DFT results

| Compound | Symmetry | Case | Method | Result | experiment |
|---|---|---|---|---|---|
| TiMoN2 | P-6 | +3% biaxial strain in the (0001) plane | DFT (PBEsol) | mean atomic volume 11 Å^3/atom | - |
| CuInAsCl | I212121 | +2% biaxial strain in the (100) plane | DFT (PBEsol) | longest Cu–neighbour distance in the first coordination sphere 2.430 Å; ε$_{⊥}$ (normal to the (100) plane) -2.570 % | - |
| Zr$_{3}$TiN$_{4}$ | R$\bar{3}$m, rhombohedral | +5.4% shear deformation between [1$\bar{1}$00] and [0001] | DFT (PBE) | mean nearest-neighbour distance 2.217 Å; shortest center-to-vertex distance in the Zr coordination polyhedron 2.246 Å; longest Zr–neighbour distance in the first coordination sphere 2.340 Å | - |
| Sc$_{2}$Nb$_{2}$CN$_{3}$ | R$\bar{3}$m, rhombohedral | (0001) biaxial strain, ε = -1% | DFT-LDA | DOS near E$_{F}$ (about ±0.2 eV) 0.334 states/eV per atom | - |
| CsCl-type MgLa | - | (001) biaxial strain, ε = -2% | PET-OMAD-S (machine-learned potential) | mean atomic volume 30 Å^3/atom | unstrained MgLa (Pm-3m): volume = 31.29 Å³/atom (diffraction) |
| AuBiNb$_{2}$O$_{6}$ | Pmm2, orthorhombic | - | DFT (PBEsol) | cell length a 3.671 Å; b-axis length 7.601 Å; length of lattice vector c 4.651 Å; density ρ 8.798 g/cm³; mean nearest-neighbour distance 2.062 Å; shortest center-to-vertex distance in the Au coordination polyhedron 2.797 Å | - |
| Pb$_{3}$Hf$_{2}$S$_{7}$ | I4/mmm, tetragonal | - | DFT (PBEsol) | theoretical smallest direct gap 1.159 eV | - |
| Fe$_{3}$Co$_{4}$PtPd$_{4}$ | Pmm2, orthorhombic | (010) biaxial strain, ε = -0.75% | EAM (force field) | energy difference ΔE with respect to the unstrained lattice 0.784 meV atom⁻¹; mean in-plane stress (negative in compression) -1.322 GPa | - |
| Na$_{2}$TaNbO$_{6}$ | R3, rhombohedral | - | DFT (PBE) | cell length a 5.545 Å; length of lattice vector c 13.83 Å; density ρ 5.627 g/cm³; mean nearest-neighbour distance 2.026 Å | - |
| Mo$_{2}$Ni | P$\bar{3}$m1, trigonal | - | r2SCAN meta-GGA | DOS near E$_{F}$ (about ±0.2 eV) 1.060 states/eV per atom; mean Fermi speed 3.778 10⁵ m/s | - |
| layered perovskite K$_{2}$NiF$_{4}$ | - | +1.12% shear deformation between [100] and [001] | DFT (PBEsol) | maximum local spin moment 1.537 Bohr magnetons; energy difference ΔE with respect to the unstrained lattice 0.094 meV atom⁻¹; shearing stress 0.196 GPa | unstrained K2NiF4 (K2NiF4 type, I4/mmm): ordered moment = 2 μB (for Ni) |
| In$_{4}$AlSb$_{5}$ | R3m, rhombohedral | - | optB88-vdW | mean atomic volume 35 Å^3/atom | - |
| InGaPAs | P$\bar{4}$m2, tetragonal | (110) biaxial strain, ε = -3.6% | DFT (PBE) | lowest q = 0 optical phonon frequency ν$_{opt}$ (minus sign if imaginary) 49.13 cm⁻¹ | - |
| NaCuCl$_{2}$ | R$\bar{3}$m, rhombohedral | at the lattice parameters of NaCuBr$_{2}$ | r2SCAN meta-GGA | mean nearest-neighbour distance 2.760 Å; ⟨d$_{NN}$⟩ (Cl site, 6-fold coordination) 2.820 Å | - |
| Mn$_{5}$CdS | P4/mmm, tetragonal | - | DFT (PBEsol) | formation enthalpy 0.1 eV/atom | - |
| cubic SrVO$_{3}$ | - | (110) biaxial strain, ε = +1.2% | DFT (PBEsol) | net magnetization 0.0 μB/atom | - |